Within DFT (LDA), B1 AgF is found to have an electronic density of states near the Fermi level (within about 0.2 eV) of 0.616 states/eV per atom and an average vF of 2.002 10⁵ m/s. Within DFT-PBE, VSiC₂ (P4̄m2) is found to have a DOS(EF) of 0.585 states/eV per atom, an average vF of 2.815 10⁵ m/s and a largest on-site spin moment of 0.470 Bohr magnetons. Within PET-OMAD-S (machine-learned potential), orthorhombic Ca₂Si ([100]–[010] shear strain: +1.8%) (remark: without LO-TO splitting) is found to have a highest-frequency Γ mode without LO–TO splitting of 267 cm-1. Within DFT (LDA), Cs2TlNiF6 (Fm-3m) (at 10 GPa) is found to have a mean atomic volume of 14.7 Å³/atom. Within PBE+D3(BJ), Ti2N2ClBr (Pmm2) (-1.5% biaxial strain in the (001) plane) is found to have a unit-cell parameter a of 3.248 angstrom, a b of 3.870 angstrom, a c of 8.103 angstrom, a density of 3.898 g cm⁻³, an average distance from each atom to its closest neighbor of 2.155 angstrom and a smallest first-neighbour distance of nitrogen of 1.977 angstrom. Within DFT-r2SCAN, hcp Lu is found to have a density of 10.02 g cm⁻³, an average distance from each atom to its closest neighbor of 3.396 angstrom, a unit-cell parameter a of 3.503 angstrom, a c of 5.455 angstrom and an avg. NN distance at the Lu site (12 neighbors) of 3.450 angstrom. In experiments on it, the density is 9.8 g/cm³ (293 K) and a = 3.505 Å (hcp). Within DFT-PBE, HfTa3O8 (P4/mmm) is found to have a density of 11.09 g cm⁻³, an average distance from each atom to its closest neighbor of 2.159 angstrom, a unit-cell parameter a of 3.568 angstrom, a c of 9.988 angstrom and an avg. NN distance at the Ta site (4 neighbors) of 2.152 angstrom. Within SevenNet-l3i5 (machine-learned potential), SrMn₄O₈ (R3̄m) is found to have a mean atomic volume of 14.5 Å³/atom. WNb₆ (Fmmm) (uniaxial strain ε = -1.2% along [100]) was studied in MACE-MPA-0 (machine-learned potential), where its energy relative to the unstrained structure equals 1.727 meV atom⁻¹ and its uniaxial stress (tension positive) equals -2.561 GPa. TaNbO₅ (P2₁/m) (+3% (001) biaxial strain) was studied in PET-OMAD-S (machine-learned potential), where its energy relative to the unstrained structure equals 30.48 meV atom⁻¹ and its average in-plane stress (tensile positive) equals 11.81 GPa. Within HSE06@PBE, RbYOSe (Pmm2) (in the RbYOS lattice) is found to have a theoretical direct band gap of 1.801 eV. Sc₂AlInN₄ (Imma) was studied in PET-OMat-S (machine-learned potential), where its mean atomic volume equals 11.2 Å³/atom. Within HSE03, AlTaO4 (C2/c) is found to have a theoretical electronic band gap of 4.70 eV. Within MACE-MPA-0 (machine-learned potential), Ta₂AsP (Imm2) (uniaxial strain ε = +1.5% along [010]) is found to have an energy relative to the unstrained structure of 3.064 meV atom⁻¹ and a uniaxial stress (tension positive) of 3.978 GPa. Within PET-OMat-S+D3(BJ) (machine-learned potential), NaGe₃P₃ (Pmc2₁) (-3% (001) biaxial strain) is found to have an energy relative to the unstrained structure of 10.85 meV atom⁻¹ and an average in-plane stress (tensile positive) of -2.797 GPa. rock-salt GaN (Fm-3m) (-3% biaxial strain in the (001) plane) was studied in DFT-PBE, where its mean atomic volume equals 9.5 Å³/atom. Measurements on unstrained GaN (P63mc) find a volume of 11.52 Å³/atom (diffraction).